Simulation summary

Compound; Space group; Case; measured; Method; Remark; Result
HfSe6SnSr2; P4mm; -; -; r2SCAN; -; mean atomic volume 29.4 Å3/atom
F5N2P; P1; -; -; PET-MAD-S 1.6+D3(BJ) (machine-learned potential); -; "Hill-averaged shear modulus G_H 2.47 GPa; Hill-averaged Young's modulus 6.72 GPa; VRH Poisson's ratio 0.357"
Ca4SnTe5; I4/mmm; at 6 GPa; -; PBEsol; -; mean atomic volume 28.0 Å3/atom
Ba2SrAl2As4; C2/m; -; -; sX-LDA; -; computed E_g 0.35 eV
Y3PdIn5; P-62m; +0.75% uniaxial strain along [1-100]; -; r2SCAN; -; "density of states N(E) averaged over approximately E_F ± 0.2 eV 0.292 states/eV per atom; total energy per atom referenced to zero strain 0.415 meV atom⁻¹; stress along the uniaxial loading direction (positive for tension) 0.740 GPa"
Al3Rh; P63/mmc; -; -; SevenNet-l3i5 (machine-learned potential); -; lowest zone-centre optic mode frequency (negative when imaginary) 63.45 cm^-1
IrLaPSi; P4/nmm; -; -; r2SCAN; -; "cell length a 4.149 angstrom; unit cell dimension c 9.307 angstrom; ρ 8.089 g/cc; average nearest-neighbour interatomic distance 2.463 angstrom"
Fe5Pd; P-3m1; -; -; PET-OMat-S (machine-learned potential); -; "elastic stiffness coefficient c11 219.6 GPa; elastic stiffness coefficient c12 102.2 GPa; elastic stiffness coefficient c13 88.34 GPa; elastic stiffness coefficient c33 255.9 GPa; elastic stiffness coefficient c44 4.96 GPa"
AlO6SbZn2; R3; -; -; PBEsol; -; enthalpy of formation -1.90 eV atom⁻¹
MgTe; P42/mnm; -; MgTe (F-43m): band gap = 3.5 eV (quoted in the Experimental column of Table 1); vdW-DF-C09; -; computed direct band gap 2.501 eV
Cu3AsTe4; Pm; -; -; PET-OMat-S (machine-learned potential); without LO-TO splitting; highest Γ-point phonon frequency 192 cm^-1
InSb3S2Te4; Pm; -1% biaxial strain in the (001) plane; -; r²SCAN+D3(BJ); -; "total energy per atom referenced to zero strain 1.435 meV atom⁻¹; average in-plane normal stress (+ tensile, − compressive) -0.764 GPa"
PtTeSe; P-3m1; -; -; vdW-DF-cx; -; density of states N(E) averaged over approximately E_F ± 0.4 eV 0.371 states/eV per atom
Au2AlBO4; I-4; -; -; vdW-DF2; -; enthalpy of formation -1.68 eV atom⁻¹
PtV2S6; C2/m; at 1.5 GPa; -; HSE06+D3(BJ); -; computed E_g 0.00 eV
AlNi12P3; P4/mmm; -; -; MS-PBEl; doubtful: it includes the strain energy of another functional's geometry; enthalpy of formation -0.31 eV atom⁻¹